DFT results

ordered In₀.₂₅Al₀.₇₅P [R3m] | DFT-PBE | volume 22.1 Å³ per atom
CaF2-type cobalt disilicide, biaxial ε_∥ = -3%, (001) plane | AM05 (remark: without LO-TO splitting) | highest zone-center phonon frequency 398 cm⁻¹
β-PbO2 [P42/mnm], +1.6% uniaxial strain along [110] | PET-OMat-S (machine-learned potential) | volume 15.0 Å³ per atom [measured: unstrained PbO2 (P42/mnm): volume 13.88 Å³/atom (diffraction)]
Cd2HgS3 [Imm2] | HSE06@PBE | calculated smallest direct gap 1.342 eV
V₆CN₅ [P2/m], biaxial ε_∥ = -1%, (001) plane | PET-MAD-S 1.6 (machine-learned potential) | energy relative to the unstrained cell 2.120 meV/atom | mean in-plane stress, positive in tension -3.988 GPa
Au3Cd [Pm-3m], at 3 GPa | DFT-PBE | density of states within about 0.2 eV of the Fermi level 0.313 states/eV per atom
SnWO₅ [Pmc2₁], uniaxially strained by +2% along [001] | DFT-r2SCAN | mean electron effective mass 1.48 electron masses
MoSeTe [R3m] | PBE+D3(BJ) | hole mass (harmonic mean over directions) 1.061 m_e | shear modulus (Hill average) 37.34 GPa | Young's modulus (Hill average) 90.91 GPa | elastic constant C11 158.7 GPa | elastic constant C12 37.03 GPa
NaCl-type thorium monosulphide | DFT-r2SCAN | bulk modulus 124 GPa [measured: bulk modulus 145 GPa (high-pressure X-ray diffraction)]
ordered Ta₀.₂₅Nb₀.₇₅Bi [Pmm2], under an applied pressure of 6 GPa | DFT-PBE | lattice constant a 3.795 Å | lattice constant b 3.807 Å | lattice constant c 12.22 Å | density 12.18 g/cm³ | mean distance to the nearest neighbour 2.843 Å | shortest distance from Ta to its first shell of neighbours 2.845 Å
Ti₃NbAl₂C₂ [P6̄m2] | DFT-PBEsol (remark: doubtful: it includes the strain energy of another functional's geometry) | energy relative to the P3m1 order -0.245 meV/atom
W₂Mo₂S₇Se [Pm], biaxial ε_∥ = -2.4%, (001) plane | PBE+D3(BJ) (remark: doubtful) | mean electron effective mass 0.71 electron masses
ZrAlN [P31m] | MACE-MPA-0 (machine-learned potential) | shear modulus (Hill average) 51.04 GPa | Young's modulus (Hill average) 138.0 GPa | elastic constant C11 254.9 GPa | elastic constant C12 133.4 GPa | elastic constant C13 109.2 GPa | elastic constant C33 203.3 GPa
α-quartz GeO2 [P3221] | SevenNet-0 (machine-learned potential) | volume 14.3 Å³ per atom [measured: volume 13.54 Å³/atom (298 K, diffraction)]
Ba₂RuNbO₆ [P4/mmm], (110) in-plane biaxial strain of +3%, no out-of-plane cell relaxation | DFT-PBEsol | net magnetic moment 0.11 μB per atom
GeSi2 [P-3m1], -2.4% biaxial strain in the (0001) plane | Tersoff (force field) | energy relative to the unstrained cell 15.90 meV/atom | mean in-plane stress, positive in tension -5.223 GPa
Li₄NCl [R3̄m], biaxial ε_∥ = -3%, (0001) plane | PET-OMAD-S (machine-learned potential) | energy relative to the unstrained cell 8.280 meV/atom | mean in-plane stress, positive in tension -3.746 GPa
Rb2SiF6 [Fm-3m], on the lattice of K2SiF6 | DFT-PBEsol | mean electron effective mass 0.51 electron masses
Fe₂Co₄PbSi [R3̄m], biaxial ε_∥ = +0.5%, (0001) plane | PET-OMat-S (machine-learned potential) | volume 12.7 Å³ per atom
VZr [Pm-3m], -1.2% uniaxial strain along [001] | DFT-PBE | net magnetic moment 0.00 μB per atom
cadmium metatitanate [Imma], in the unit cell of ZnTiO₃ | PBEsol+U | hole mass (harmonic mean over directions) 1.634 m_e
Mo [Im-3m] | DFT-PBEsol | volume 15.3 Å³ per atom [measured: volume 15.58 Å³/atom (diffraction)]
lead(II) zirconate [P4mm] | DFT-r2SCAN | density 7.856 g/cm³ | mean distance to the nearest neighbour 2.140 Å | lattice constant a 4.138 Å | lattice constant c 4.277 Å | shortest distance from Pb to another atom 2.557 Å [measured: PbZrO3 (Pbam): density 8.3 g/cm³]
ordered Sn₀.₅Si₀.₅O₂ [F4̄3m] | HSE06@PBE | calculated smallest direct gap 4.894 eV
ScBi₂FeO₆ [R3], biaxial ε_∥ = +1.5%, (0001) plane | DFT-PBEsol (remark: not the ground state) | lattice constant a 5.725 Å | lattice constant c 13.90 Å | density 7.758 g/cm³ | mean distance to the nearest neighbour 2.063 Å | shortest distance from O to its first shell of neighbours 1.963 Å | longest distance from O to its first shell of neighbours 2.538 Å
Pb₄C₃Ge [P4̄m2], under an applied pressure of 6 GPa | DFT-r2SCAN | calculated band gap 0.00 eV
cubic rubidium tribromoplumbate | BLYP | mean electron effective mass 0.22 electron masses
TaNb₂Bi₃ [Cm] | PBE0+D3(BJ) (remark: doubtful: the step to a band edge, which was taken from another method's bands, may not hold here) | calculated smallest direct gap 0.565 eV
Ni4SiGeO8 [F-43m], -1.5% biaxial strain in the (001) plane | rigid-ion Morse (force field) | energy relative to the unstrained cell 4.490 meV/atom | mean in-plane stress, positive in tension -5.035 GPa
Sr₃PbF₈ [Pm3̄m] | SevenNet-0 (machine-learned potential) | bulk modulus 63 GPa
NaBaCrF₆ [P3̄1c] | PBE+U | net magnetic moment 0.33 μB per atom
CsLaTi₂S₆ [P6̄m2], under an applied pressure of 1.5 GPa | PW91 | density of states within about 0.2 eV of the Fermi level 0.269 states/eV per atom